Simulation summary

[DFT (PBE)] SrFe₄Sb₁₂ (Im3̄): unit-cell edge length a = 9.218 Å, crystal density = 7.513 g/cm3, mean NN distance = 2.618 Å; vs experimental value: a = 9.16 Å (powder, 3 K, diffraction)